Calculations on CuGeSb in P213 with optB88-vdW yield a computed E_g of 0.00 eV.
Calculations on Zr3GeO8 in I-42m (ε_biax = +2% in the (110) plane) with rigid-ion Morse (force field) yield an atomic volume of 11.3 Å³/atom. Experiment gives unstrained Zr3GeO8 (I-42m) a volume of 10.91 Å³/atom (diffraction).
Calculations on CdMgTe2 in P4/mmm with MS2 yield an atomic volume of 26.6 Å³/atom.
Calculations on Hf6N2O in P-31m (at p = 7.5 GPa) with TM yield a computed E_g of 0.00 eV.